First-principles data

Nb2PtPd3 in #25 by r2SCAN meta-GGA → calculated band gap 0.0 eV
Sc3Bi2Se in Immm by HSEsol → bulk modulus 76 GPa
La2InCd in P4/mmm by PET-OMat-S (machine-learned potential) (remark: without LO-TO splitting) → highest zone-center phonon frequency 102 cm-1
Sc2Se3 in Pnma, +3% biaxial strain in the (001) plane by vdW-DF3-opt1 → volume 21 Å³/atom
Ga4AlP2As3 in #160 by HSE06 hybrid DFT (remark: doubtful) → mean electron effective mass 0.12 m_e
LiRu2B2 in #127 by r2SCAN+SOC → density of states within about 0.2 eV of the Fermi level 0.396 states/eV per atom
BaIn2H2 in #164 by HSE06 hybrid DFT → elastic constant C33 43.74 GPa, elastic constant C44 30.25 GPa, Poisson's ratio (Hill average) 0.165, longitudinal speed of sound in a polycrystal 3.638 km/s, transverse speed of sound in a polycrystal 2.305 km/s, elastic Debye temperature 272.4 K
MoPd2 in R-3m by BEEF-vdW → calculated band gap 0.0 eV
TiVSn2O8 in #71 by mBEEF → volume 11 Å³/atom
Cu3Au-type Pt3In by DFT-LDA → lowest optical phonon at the zone centre (negative if imaginary) 106.7 cm⁻¹
rhombohedral aluminium fluoride by DFT (PBEsol) → elastic constant C44 74.05 GPa, highest zone-centre vibration of the computed cell 694.1 cm⁻¹, Poisson's ratio (Hill average) -0.012, longitudinal speed of sound in a polycrystal 6.253 km/s, transverse speed of sound in a polycrystal 4.447 km/s, elastic Debye temperature 644.1 K
Ti3Cu4 in #139, +2% biaxial strain parallel to (001) by DFT (PBEsol) (remark: without LO-TO splitting) → highest zone-center phonon frequency 315 cm-1
2H-silicon, +2% biaxial strain in (11-20), no Poisson relaxation by spline MEAM (force field) → lowest optical phonon at the zone centre (negative if imaginary) 166.5 cm⁻¹
Ag2SiTe3 in #44 by DFT (PBEsol) → shear modulus (Hill average) 15.07 GPa, Young's modulus (Hill average) 41.09 GPa, Poisson's ratio (Hill average) 0.363, longitudinal speed of sound in a polycrystal 3.455 km/s, transverse speed of sound in a polycrystal 1.600 km/s, elastic Debye temperature 173.7 K
CsRbK2Cd4As4 in #12 by MACE-MPA-0 (machine-learned potential) → lowest optical phonon at the zone centre (negative if imaginary) 34.47 cm⁻¹
BiInS3 in #11, +1.6% biaxial strain in (010), no Poisson relaxation by r2SCAN+D4+SOC → calculated band gap 1.0 eV; vs measured: BiInS3 (Pnma): band gap 1.3 eV (film, 500 nm, optical absorption)
IrPdO2 in R-3m by vdW-DF-cx → density of states within about 0.2 eV of the Fermi level 0.309 states/eV per atom, mean Fermi velocity 3.008 10⁵ m/s
HfZrN in #65 by DFT (PBEsol) → volume 15 Å³/atom
C15 TiCo2 in #227, +3% biaxial strain parallel to (110) by MS-PBEl → volume 12 Å³/atom; vs measured: unstrained TiCo2 (Fd-3m): volume 12.55 Å³/atom (diffraction)
CoMo3 in #71, under uniaxial strain of +1% in the [001] direction by HSE06 hybrid DFT → volume 15 Å³/atom
YCuS2 in Cm by HSE12 → calculated band gap 2.9 eV
Ag in Fm-3m, +3% biaxial strain in the (111) plane, other dimensions held by DFT-LDA → density of states within about 0.2 eV of the Fermi level 0.281 states/eV per atom, mean Fermi velocity 13.77 10⁵ m/s, Drude plasma energy (mean over directions) 8.849 eV, Drude plasma energy (in the basal plane) 8.814 eV, Drude plasma energy (along c) 8.917 eV, resistivity times mean free path, ρλ (mean over directions) 8.839 10⁻¹⁶ Ω m²; vs measured: unstrained Ag (Fm-3m): plasma energy 8.9 eV (Drude fit to optical data), plasma energy 9.17 eV (Drude fit to measured dielectric function), plasma energy 9.2 eV (Drude fit with constant interband permittivity)
YSc2AlN4 in #47 by DFT (PBEsol) → formation energy -1.7 eV/atom
PdAgO2 in #47, -2% biaxial strain parallel to (001) by MACE-MPA-0 (machine-learned potential) → energy relative to the unstrained cell 4.489 meV/atom, mean in-plane stress, positive in tension -2.462 GPa